{"compound": "Cd7HgS2Se6", "space_group": "P3m1", "system": "neutral vacancy on the S sublattice (next to 4 Cd), periodic cell with 32 atoms", "method": "WC", "calculated widest band gap in the vicinity of the Fermi level [eV]": 1.112, "calculated gap between the highest occupied and lowest unoccupied levels [eV]": 1.112}
{"compound": "Sn4PtS10", "space_group": "P-3m1", "system": "neutral Sn vacancy (site 1 of 2), 45-atom cell", "method": "HISS", "remark": "doubtful", "calculated widest band gap in the vicinity of the Fermi level [eV]": 0.923, "net μ_spin per cell [μB]": 2, "maximum site-projected spin moment [μB]": 0.724}
{"compound": "defect stannite ZnGa2Se4", "system": "neutral vacancy on the Ga sublattice, periodic cell with 35 atoms", "method": "DFT (LDA)", "remark": "doubtful: the moment doesn't fit the electron count, so bands are partly filled on this k-mesh", "calculated widest band gap in the vicinity of the Fermi level [eV]": 0.867, "calculated gap between the highest occupied and lowest unoccupied levels [eV]": 0.000, "observed": "undoped ZnGa2Se4 (defective stannite, I-42m): band gap 2.32 eV (single crystal, 298 K, optical absorption)"}
{"compound": "Ba4Nb2O9", "space_group": "P63/m", "method": "SCAN", "calculated widest band gap in the vicinity of the Fermi level [eV]": 4.066, "calculated gap between the highest occupied and lowest unoccupied levels [eV]": 4.066}
{"compound": "In7P4As3", "space_group": "R3m", "system": "Sn dopant on an In site (site 1 of 7), 1 out of 21", "method": "DFT-r2SCAN", "calculated widest band gap in the vicinity of the Fermi level [eV]": 0.343, "calculated gap between the highest occupied and lowest unoccupied levels [eV]": 0.000}
{"compound": "Ca3AsP2", "space_group": "P-62m", "system": "neutral N interstitial, 36-atom cell", "method": "DD-r2SCANH", "remark": "doubtful", "calculated widest band gap in the vicinity of the Fermi level [eV]": 0.813, "calculated gap between the highest occupied and lowest unoccupied levels [eV]": 0.813}
{"compound": "Li2BaSiSSe3", "space_group": "Cm", "system": "Cl dopant on a Se site (site 1 of 2), 1 out of 12", "method": "DFT-HSE06", "calculated widest band gap in the vicinity of the Fermi level [eV]": 1.461, "calculated gap between the highest occupied and lowest unoccupied levels [eV]": 1.461, "net μ_spin per cell [μB]": 1, "maximum site-projected spin moment [μB]": 0.263}
{"compound": "SrSn2Se3", "space_group": "C2/m", "system": "Al dopant on a Sn site, 1 out of 10", "method": "optB88-vdW", "calculated widest band gap in the vicinity of the Fermi level [eV]": 0.931, "calculated gap between the highest occupied and lowest unoccupied levels [eV]": 0.000}
{"compound": "RbMg4Sb3", "space_group": "P4/mmm", "method": "DFT-PBEsol", "calculated widest band gap in the vicinity of the Fermi level [eV]": 0.700, "calculated gap between the highest occupied and lowest unoccupied levels [eV]": 0.700}
{"compound": "SrAlGeH", "space_group": "P3m1", "method": "DFT (LDA)", "calculated widest band gap in the vicinity of the Fermi level [eV]": 0.669, "calculated gap between the highest occupied and lowest unoccupied levels [eV]": 0.669}
{"compound": "LiLaC2O6", "space_group": "C2/c", "system": "S substituting for O (site 3 of 3), 1 in 24", "method": "SOGGA", "calculated widest band gap in the vicinity of the Fermi level [eV]": 3.733, "calculated gap between the highest occupied and lowest unoccupied levels [eV]": 3.733}
{"compound": "Mg2C", "space_group": "Fm-3m", "method": "WC", "calculated widest band gap in the vicinity of the Fermi level [eV]": 0.712, "calculated gap between the highest occupied and lowest unoccupied levels [eV]": 0.712}
{"compound": "Ga7Te10", "space_group": "R32", "system": "Pb dopant on a Te site (site 1 of 5), 1 out of 20", "method": "DFT-HSE06", "calculated widest band gap in the vicinity of the Fermi level [eV]": 0.737, "calculated gap between the highest occupied and lowest unoccupied levels [eV]": 0.704}
{"compound": "Sr2InSbO6", "space_group": "P21/c", "system": "Y dopant on a Sr site, dopant: Y, 25%", "method": "DFT-HSE06", "calculated widest band gap in the vicinity of the Fermi level [eV]": 3.116, "calculated gap between the highest occupied and lowest unoccupied levels [eV]": 0.000, "observed": "undoped Sr2InSbO6 (P21/c): band gap 4.2 eV (powder, diffuse reflectance)"}
{"compound": "wurtzite InAs", "space_group": "P63mc", "method": "HISS", "calculated widest band gap in the vicinity of the Fermi level [eV]": 0.840, "calculated gap between the highest occupied and lowest unoccupied levels [eV]": 0.840, "observed": "InAs (wurtzite, P63mc): band gap 0.44 eV (nanostructure, 300 K, polarized photocurrent spectroscopy)"}
{"compound": "Ag3AsS4", "space_group": "Pmn21", "system": "Sb dopant on an Ag site (site 1 of 2), 1 out of 12", "method": "DFT-HSE06", "calculated widest band gap in the vicinity of the Fermi level [eV]": 1.870, "calculated gap between the highest occupied and lowest unoccupied levels [eV]": 1.870}
{"compound": "La2S2Po", "space_group": "P-3m1", "system": "Bi dopant on a Po site, dopant: Bi, 16.7%", "method": "B3LYP", "remark": "doubtful: a hybrid seldom loses a moment, so this one has probably kept a false state from its start", "calculated widest band gap in the vicinity of the Fermi level [eV]": 1.731, "calculated gap between the highest occupied and lowest unoccupied levels [eV]": 0.000, "net μ_spin per cell [μB]": 0.000, "maximum site-projected spin moment [μB]": 0.000}
{"compound": "delafossite LaCuO2", "method": "DFT-HSE06", "calculated widest band gap in the vicinity of the Fermi level [eV]": 3.875, "calculated gap between the highest occupied and lowest unoccupied levels [eV]": 3.875}
{"compound": "CdHgSSe", "space_group": "Pm", "system": "Au substituting for Cd (site 1 of 2), 1 in 8", "method": "DFT-HSE06", "calculated widest band gap in the vicinity of the Fermi level [eV]": 0.772, "calculated gap between the highest occupied and lowest unoccupied levels [eV]": 0.000}
{"compound": "CsRbCa2Bi2", "space_group": "P4mm", "system": "neutral vacancy on the Rb sublattice, periodic cell with 24 atoms", "method": "SOGGA11-X", "remark": "doubtful: the result may have an error that comes from the set-up or the analysis", "calculated widest band gap in the vicinity of the Fermi level [eV]": 1.709}
{"compound": "In2AlP3", "space_group": "C222", "method": "DD-r2SCANH", "calculated widest band gap in the vicinity of the Fermi level [eV]": 2.407, "calculated gap between the highest occupied and lowest unoccupied levels [eV]": 2.407}
{"compound": "RbMnO4", "space_group": "Pnma", "system": "Tc substituting for Mn, 1 in 4", "method": "DSH", "calculated widest band gap in the vicinity of the Fermi level [eV]": 6.271, "calculated gap between the highest occupied and lowest unoccupied levels [eV]": 6.271}
{"compound": "Pb2SeTe", "space_group": "Pm", "system": "As substituting for Te (site 3 of 3), 1 in 6", "method": "DFT-r2SCAN", "calculated widest band gap in the vicinity of the Fermi level [eV]": 0.494, "calculated gap between the highest occupied and lowest unoccupied levels [eV]": 0.000, "observed": "undoped PbSe0.5Te0.5 (alloy, Fm-3m): band gap 0.3 eV (300 K, optical gap)"}
{"compound": "Ga3Al3N5P", "space_group": "Cm", "system": "neutral antisite Al on the Ga sublattice (site 1 of 3), periodic cell with 36 atoms", "method": "HSE12s", "calculated widest band gap in the vicinity of the Fermi level [eV]": 0.966, "calculated gap between the highest occupied and lowest unoccupied levels [eV]": 0.966}
{"compound": "PtSSe", "system": "atomically thin sheet", "method": "DFT-r2SCAN", "calculated widest band gap in the vicinity of the Fermi level [eV]": 1.785, "calculated gap between the highest occupied and lowest unoccupied levels [eV]": 1.785}
{"compound": "HfS3", "space_group": "P21/m", "system": "Te dopant on a S site (site 3 of 3), 1 out of 24", "method": "DD-r2SCANH", "calculated widest band gap in the vicinity of the Fermi level [eV]": 1.975, "calculated gap between the highest occupied and lowest unoccupied levels [eV]": 1.975, "observed": "undoped HfS3 (ZrSe3 type, P21/m): optical gap 2.8 eV (optical absorption)"}
{"compound": "FeSb4", "space_group": "C2", "method": "r2SCAN+rVV10", "calculated widest band gap in the vicinity of the Fermi level [eV]": 0.465, "calculated gap between the highest occupied and lowest unoccupied levels [eV]": 0.465}
{"compound": "Hg2Mo2O7", "space_group": "P-1", "system": "K substituting for Hg (site 2 of 2), 1 in 8", "method": "DD-r2SCANH", "remark": "doubtful", "calculated widest band gap in the vicinity of the Fermi level [eV]": 1.818}
{"compound": "Mo2S2SeTe", "system": "P substituting for Se in a sheet, 1 in 6", "method": "HISS", "calculated widest band gap in the vicinity of the Fermi level [eV]": 1.058, "calculated gap between the highest occupied and lowest unoccupied levels [eV]": 0.828, "net μ_spin per cell [μB]": 1, "maximum site-projected spin moment [μB]": 0.295}
{"compound": "Na2TlInS4", "space_group": "P2/m", "system": "Se dopant on a S site (next to 2 In, 3 Na and 1 Tl), 1 out of 16", "method": "B3LYP+SOC", "calculated widest band gap in the vicinity of the Fermi level [eV]": 1.787, "calculated gap between the highest occupied and lowest unoccupied levels [eV]": 1.787}
{"compound": "In2Ga6Se7S", "space_group": "P3m1", "method": "HLE16", "calculated widest band gap in the vicinity of the Fermi level [eV]": 1.415, "calculated gap between the highest occupied and lowest unoccupied levels [eV]": 1.415}
{"compound": "Mg3ZnSn2O8", "space_group": "Imm2", "system": "neutral vacancy on the O sublattice (next to 3 Mg and 1 Sn), periodic cell with 28 atoms", "method": "DFT-HSE06", "calculated widest band gap in the vicinity of the Fermi level [eV]": 2.466, "calculated gap between the highest occupied and lowest unoccupied levels [eV]": 2.466}